DFT results

PET-OMat-S (machine-learned potential) predicts that tetragonal CoRh₂Si (I4/mmm, #139) has a mean atomic volume of 12.7 Å3/atom.
MACE-MPA-0 (machine-learned potential) predicts that B11 CuTi has a mean atomic volume of 14.4 Å3/atom. Experiment gives it a volume of 14.22 Å³/atom (diffraction).